| crystal | symmetry | case | functional | remark | CBM effective mass [m₀] | measured |
|---|---|---|---|---|---|---|
| orthorhombic In2GaAlAs4 | Pmm2 | - | DFT-PBEsol | doubtful: the gap is so narrow that the bands may be inverted | 0.02 | - |
| trigonal Be2HgZn3S6 | P3m1 | - | DFT (r2SCAN) | - | 0.31 | - |
| GaS | - | 2D sheet | DFT-PBE | - | 0.54 | - |
| tetragonal Ba3HfTi2O9 | P4/mmm | - | DFT-PBEsol | - | 0.62 | - |
| orthorhombic CuHgSBr | Pmma | +3% biaxial strain parallel to (100), zero out-of-plane strain | DFT (LDA) | - | 0.28 | - |
| orthorhombic MgCo2O4 | Pmmn | -3.6% biaxial strain parallel to (100), zero out-of-plane strain | r²SCAN+rVV10 | - | 1.19 | - |
| HfSiC2 | P3m1 | - | optB88-vdW | - | 0.81 | - |
| Li3CuC2O6 | C2/m | at 12 GPa | DFT-PBEsol | - | 1.42 | - |
| tetragonal Pb2TiSnO6 | P4/mmm | - | DFT-PBE | - | 0.30 | - |
| alpha-NaAlO2 | R-3m | +0.5% strain applied along the [1-100] axis | revPBE | - | 0.39 | - |
| Ba2TiSnO6 | Fm-3m | - | LAK | doubtful | 0.83 | - |
| trigonal Cd2MgSe3 | P3m1 | +4.5% strain applied along the [1-100] axis | DFT-PBEsol | - | 0.09 | - |
| monoclinic In2GaAl3P6 | Cm | - | DFT-PBE | - | 0.18 | - |
| tetragonal HfSi5N8 | I-4 | - | DFT-PBE | - | 0.46 | - |
| AlGa3O6 | R3 | -1.5% biaxial strain in the (0001) plane | DFT-PBE | - | 0.27 | - |
| BiSb5Te9 | - | sheet, +2% uniaxial strain along a shortest lattice vector | DFT-PBE | - | 0.10 | - |
| trigonal AlNO4 | P3221 | - | DFT-PBEsol | - | 0.55 | - |
| cubic CdGa2S4 | Fd-3m | - | DFT (r2SCAN) | - | 0.29 | CdGa2S4 (I-4): electron mass 0.21 m_e (single crystal, along c, 10 K, analysis of measured exciton spectra) |
| orthorhombic GaAl2NP2 | Imm2 | - | DFT (LDA) | - | 0.15 | - |
| W2SSe3 | - | 2D sheet, uniaxially strained in-plane by +1.6%, normal to a shortest lattice vector, remaining dimensions unchanged | GFN1-xTB (tight binding) | - | 0.44 | - |
| hexagonal diamond Si | P63/mmc | - | DFT-PBEsol | - | 0.27 | Si (Fd-3m): electron mass 0.26 mₑ (a conductivity mass) |
| rhombohedral GeZrO4 | R-3m | - | DFT-PBE | - | 0.48 | - |
| monoclinic MgBiSbSe4 | C2/m | -1% strain applied along the [100] axis | DFT-PBE | doubtful: the differences between the cells may be largely numerical noise or rounding | 0.28 | - |
| hexagonal BN | - | at 3 GPa | DFT (LDA) | - | 0.41 | - |